Simulation summary

Sn$_{2}$Ge$_{3}$Si$_{3}$ [P3m1] / PET-OMat-S (machine-learned potential) / modulus of rigidity (Hill average) 36.08 GPa / modulus of elasticity (Hill average) 89.56 GPa / second-order elastic constant C$_{11}$ 107.0 GPa / second-order elastic constant C$_{12}$ 36.49 GPa / second-order elastic constant C$_{13}$ 25.46 GPa / second-order elastic constant C$_{33}$ 130.1 GPa
lithium cobalt dioxide (110) surface [P4/mmm], 6.3 Å film / PBE / calculated E$_{g}$ 0.00 eV
RbKCl$_{2}$ (110) surface [P4/mmm], 12.5 Å film / HSEsol / calculated smallest valence-to-conduction band gap at the same k-point 6.143 eV
TaNb$_{2}$CN$_{2}$ [P3m1] / SCAN / density of states within about 0.4 eV of the Fermi energy 0.376 states/eV per atom
LiAgCl$_{2}$ [P4/mmm] / PBEsol / second-order elastic constant C$_{13}$ 35.26 GPa / second-order elastic constant C$_{33}$ 72.01 GPa / second-order elastic constant C$_{44}$ 10.84 GPa
hexagonal lanthanum sesquioxide (10$\bar{1}$1) surface, 8.9 Å film / PBEsol / specific surface energy 1.15 J m⁻²
Ge$_{6}$Si [C2/m], Al substitutional on Ge (site 3 of 6), 1 in 36 / r²SCAN (remark: doubtful) / substitutional energy 0.25 eV
ZrTiN (100) surface [Pmn2$_{1}$], 4.8 Å film / PBEsol (remark: doubtful: it includes the strain energy of another functional's geometry) / specific surface energy 2.57 J m⁻²
InGaTe$_{2}$ [P$\bar{6}$m2], Pb substitutional on In, 1 in 8 / LDA (remark: doubtful: it includes the strain energy of another functional's geometry) / substitutional energy 1.02 eV
lead metagermanate [C2/m] / PBEsol / bulk modulus B$_{0}$ 78 GPa [measured: PbGeO3 (Pm-3m): bulk modulus 196 GPa (powder, Birch-Murnaghan fit to diamond-anvil-cell P-V data)]
Ag2O, (111) film, about 8 Å thick, with S for the outermost O / optB86b-vdW / calculated smallest valence-to-conduction band gap at the same k-point 1.026 eV
ZrTiTe$_{4}$ [P2/m], nanosheet, 3 layers / PBE+D3(BJ) / average nearest-neighbour interatomic distance 2.795 Å / thickness t measured between outermost atomic centres 16.66 Å / avg. interlayer spacing 6.504 Å